Calculated properties

| compound | symmetry | case | theory | remark | highest phonon wavenumber at q = 0 (without LO–TO splitting) [cm-1] | experiment |
|---|---|---|---|---|---|---|
| rhombohedral ScZn₂SbO₆ | R3 | +3.6% uniaxial strain along [0001], other dimensions held | r2SCAN | without LO-TO splitting | 689 | - |
| monoclinic PtMnS₄ | P2/m | - | r2SCAN+rVV10 | not the ground state; without LO-TO splitting | 359 | - |
| triclinic Bi₄Al₃GaO₁₂ | P1̄ | - | r2SCAN | without LO-TO splitting | 704 | - |
| Al2WO6 | P-31m | at 2.5 GPa | PBEsol | without LO-TO splitting | 871 | - |
| tetragonal Au₂AgPd₂Sn | P4̄m2 | - | PBEsol | without LO-TO splitting | 196 | - |
| tetragonal TaAg₂Al₃ | P4mm | - | EAM (force field) | doubtful: it relaxed to a cell whose proportions differ from the given one's by over 8%; without LO-TO splitting | 258 | - |
| tetragonal ordered Hf₁.₅Ti₀.₅Rh | P4mm | - | PET-OMAD-S (machine-learned potential) | without LO-TO splitting | 254 | - |
| hexagonal molybdenum ditelluride | - | - | r2SCAN+rVV10 | without LO-TO splitting | 293 | highest zone-centre phonon = 290 cm⁻¹ (micro-Raman) |
| monoclinic W₁₀AgAu | C2/m | on the lattice of Ta10AgAu | PBEsol | without LO-TO splitting | 178 | - |
| tetragonal TaCo₂B₂ | I4/mmm | -1.5% biaxial strain in the (110) plane | HSE06 | without LO-TO splitting | 702 | - |
| rhombohedral LiZnAs (lithium zinc arsenide) | R3̄m | - | r2SCAN+rVV10 | without LO-TO splitting | 353 | - |
| monoclinic Al₄S₄TeSe | Cm | -4.5% biaxial strain in the (100) plane | r2SCAN+D3(BJ) | without LO-TO splitting | 544 | - |
| trigonal In₂AlP₂As | P3m1 | -4.5% biaxial strain in the (0001) plane | r2SCAN | without LO-TO splitting | 445 | - |
| C40 vanadium disilicide | - | - | r2SCAN | without LO-TO splitting | 429 | - |
| cubic LiAu₂Si | Fm3̄m | - | r2SCAN | without LO-TO splitting | 347 | - |
| monoclinic Hf₂ZrSSe₅ | Cm | -2% biaxial strain in the (001) plane | HSE06+D3 | without LO-TO splitting | 311 | - |
| tetragonal GeSi₂ | I4₁/amd | at 0.5 GPa | PBEsol | without LO-TO splitting | 485 | - |
| orthorhombic HfSnO₄ | Cmmm | - | PBEsol | without LO-TO splitting | 760 | - |
| Sr2AlNbO6 | I4/m | - | Hartree-Fock | doubtful; without LO-TO splitting | 917 | - |
| tetragonal HgPbS₂ | P4̄m2 | - | PBE0+SOC | without LO-TO splitting | 258 | - |
| Fr2CaTe2 | Ibam | - | r2SCAN | without LO-TO splitting | 235 | - |
| rhombohedral Rb₂AuH | R3̄m | - | WC | without LO-TO splitting | 536 | - |
| rhombohedral MgZn₃S₂Se₂ | R3m | +1% uniaxial strain along [0001], other dimensions held | PBEsol | without LO-TO splitting | 368 | - |
| tetragonal Sr₂GeO₄ (strontium orthogermanate) | I4/mmm | +2% biaxial strain in the (001) plane | PBEsol | without LO-TO splitting | 574 | - |